DFT results

compound & symmetry & case & functional & remark & theoretical band gap E$_{g}$ [eV] & measured \\
\hline
LuMoN$_{2}$ & R$\bar{3}$m, no. 166 & - & vdW-DF-cx & - & 0.00 & - \\
ZrTiCo$_{2}$ & Fm$\bar{3}$m, no. 225 & -2.4% (111) biaxial strain & MS2 & - & 0.00 & - \\
Pt$_{4}$Au$_{3}$Sn & I4/mmm, no. 139 & - & SG4 & - & 0.00 & - \\
ZnN$_{6}$ & C2, no. 5 & -3% (001) biaxial strain & AM05 & - & 3.57 & - \\
Cu$_{2}$CdHfSe$_{4}$ & P1, no. 1 & - & GW (G0W0@r2SCAN) & - & 0.58 & - \\
Ti$_{2}$Mo$_{2}$C$_{3}$N & R$\bar{3}$m, no. 166 & in the unit cell of Ti$_{2}$Cr$_{2}$C$_{3}$N & vdW-DF2 & - & 0.00 & - \\
YGaAl2N4 & C2/m & - & WC & - & 1.81 & - \\
CsCl-type SrTe & - & - & HSE06 hybrid DFT & - & 1.06 & SrTe (Fm-3m): smallest direct gap 3.6 eV (optical spectroscopy) \\
Mg3Sc2O6 & R3m & - & HSE06 hybrid DFT & - & 4.18 & - \\
ZrTiTa$_{2}$N$_{4}$ & Pmm2, no. 25 & +2% (001) biaxial strain & r2SCAN meta-GGA & - & 0.00 & - \\
ZrVSi$_{2}$O$_{7}$ & C2, no. 5 & ferromagnetic (110) sheets with alternating magnetization & DFT (PBEsol) & - & 0.77 & - \\
SiH$_{4}$ & C2/c, no. 15 & at a pressure of 2 GPa & rev-vdW-DF2 & - & 5.00 & - \\
Co$_{4}$RhNiAl$_{6}$ & Imm2, no. 44 & -1% [001] uniaxial strain & HSE12s & - & 0.00 & - \\
Mg$_{2}$CuHg$_{3}$O$_{6}$ & C2/m, no. 12 & - & HSE06 hybrid DFT & doubtful & 1.87 & - \\
Ag$_{5}$Cu$_{3}$ & I4mm, no. 107 & - & DFT-LDA & - & 0.00 & - \\
AgSbS$_{2}$ & R$\bar{3}$m, no. 166 & - & PBE0 & - & 1.22 & AgSbS2 (miargyrite, monoclinic, Cc): band gap 1.72 eV (powder, diffuse reflectance spectroscopy) \\